First-principles data

Mn2NiO3 (P-3m1), neutral O interstitial, 48-atom cell; GGA-PBE; calculated largest gap near E_F: 0.361 eV; calculated E_LUMO − E_HOMO: 0.361 eV
ScSbGe2Se5 (P3m1); HSE; calculated VBM–CBM gap: 0.99 eV
ordered PtGe0.5Si0.5 (P4mm, tetragonal); MACE-MPA-0 (machine-learned potential); C44: 50.92 GPa; Voigt-Reuss-Hill Poisson ratio ν_VRH: 0.352; polycrystalline longitudinal elastic wave velocity v_l: 4.392 km/s; isotropic aggregate V_S: 2.100 km/s; θ_D from the mean sound velocity: 283.3 K
InGa3N4 (P-43m); PET-MAD-S 1.6 (machine-learned potential); E_f: -0.49 eV/atom
InAlS3 (P63/mmc, hexagonal), (10-10) face, 6.8 Å thick film; LDA; CBM depth below vacuum: 5.10 eV
Ga3N2As (I-4m2, tetragonal), (100) face, 5.3 Å thick film; PET-OMat-S (machine-learned potential); γ_surf: 0.86 J/m²
YRu2Si2 (I4/mmm, tetragonal), (100) face, 4.1 Å thick film; GGA-PBEsol; γ_surf: 2.42 J/m²
CuPt-type In0.5Ga0.5As, substitutional Zn on the In site, 1 out of 7; MACE-MPA-0+D3(BJ) (machine-learned potential); substitutional energy: -0.12 eV
4H-CdI2, substitutional S on the I site (site 1 of 2), 1 out of 16; r²SCAN+D4 (remark: doubtful: it includes the strain energy of another functional's geometry); substitutional energy: 1.99 eV
ordered InSe0.5S0.5 (Pm, monoclinic), atomically thin sheet, 1 monolayer; rev-vdW-DF2; CBM depth below vacuum: 4.73 eV
Ag12Sn3Sb (Pmm2, orthorhombic), substitutional Mg on the Ag site (site 3 of 8), x_Mg = 4.17%; r²SCAN; lattice parameter a: 4.801 Å; lattice parameter b: 6.048 Å; c-axis length: 10.50 Å; mean dopant–neighbour distance over the 12 closest atoms: 2.998 Å; per-atom volume change ΔV/V_0: 0.322 %
Ba2ZrTiO6 (Fm-3m, cubic), substitutional Nb on the Ti site, 1 out of 4; HSE (remark: doubtful); total spin moment m_s of the cell: 0.500 Bohr magnetons; maximum site-projected spin moment: 0.103 Bohr magnetons
Pb3SiGe4 (P-43m, cubic); GGA-PBE; density of states within about 0.4 eV of the Fermi energy: 0.193 states/eV per atom
CuAl2-type AgIn2, (101) face, 4.5 Å thick film; GGA-PBE; electron work function: 4.03 eV
MnP-type IrSi (Pnma, orthorhombic), (001) face, 6.3 Å thick film; GGA-PBEsol; mean NN distance: 2.375 Å; film thickness measured between the outermost atomic centers: 5.211 Å; minimum atomic pair distance r_min: 2.365 Å
PdAuCu2Sn2 (I4mm, tetragonal), (100) face, 4.0 Å thick film; GGA-PBE; calculated VBM–CBM gap: 0.00 eV
Bi2Sb2As3Br3 (Cm, monoclinic), atomically thin sheet, 1 monolayer; LDA (remark: doubtful: it includes the strain energy of another functional's geometry); E_f: -0.24 eV/atom
SnGe2Se2Te (P3m1, trigonal), (11-20) face, 6.2 Å thick film; GGA-PBE; E_vac − E_VBM: 4.86 eV
CoAuSi2 (Pmn21, orthorhombic), (010) face, 11.0 Å thick film; PW91; electron work function: 4.63 eV
K3Cl2Br (Immm), (001) surface, 6.9 Å film; PBE0@PBE; calculated VBM–CBM gap: 5.87 eV
Na3BiSe4 (I-43m, cubic), neutral Se antisite on the Bi site, relative to the pure elements, supercell of 32 atoms; rSCAN (remark: doubtful: it includes the strain energy of another functional's geometry); ΔE_f: 1.29 eV
orthorhombic TiNiSi (Pnma), Sn substituting for Si, 1 in 8; GGA-PBE (remark: doubtful: it includes the strain energy of another functional's geometry); substitutional energy: 2.22 eV
NbNiAl2 (I-4m2, tetragonal), (100) face, 3.8 Å thick film; r²SCAN (remark: doubtful: it includes the strain energy of another functional's geometry); γ_surf: 1.82 J/m²
TaV2Co6Ni3 (R-3m, rhombohedral); SevenNet-0 (machine-learned potential); C44: 51.21 GPa; highest Gamma-point phonon wavenumber of the calculated cell: 288.8 cm^-1; excess enthalpy over a mechanical mixture of R-3m VCo2Ni and R-3m TaCo2Ni: 25.44 meV atom⁻¹; Voigt-Reuss-Hill Poisson ratio ν_VRH: 0.372; polycrystalline longitudinal elastic wave velocity v_l: 5.561 km/s; isotropic aggregate V_S: 2.507 km/s
Ti4Al2CN (P-3m1), (10-10) surface, 7.9 Å film; GGA-PBE; electron work function: 3.90 eV
GaAlSe3 (Cm); GGA-PBEsol; electron effective mass: 0.18 m0
ordered Ge0.1875Si0.8125 (Pm, monoclinic); GGA-PBEsol; calculated largest gap near E_F: 0.488 eV; calculated E_LUMO − E_HOMO: 0.488 eV
2H-SnS2 (P-3m1, trigonal); HSE06@PBE; calculated minimum vertical band gap: 2.594 eV; vs measured: smallest direct gap 2.88 eV (optical measurement)
zinc-blende BSb, (110) face, 3.7 Å thick film; PET-OMAD-S (machine-learned potential); γ_surf: 1.07 J/m²
wurtzite InN, substitutional Ge on the N site, 1 out of 18; r²SCAN+D3(BJ)-ATM; calculated E_LUMO − E_HOMO: 0.000 eV
AgTaO3 (R-3c); PBE0; calculated VBM–CBM gap: 4.04 eV
NbWTe4 (P-6m2, hexagonal), neutral Nb interstitial, supercell size: 24 atoms; rev-vdW-DF2; density of states within about 0.4 eV of the Fermi energy: 0.552 states/eV per atom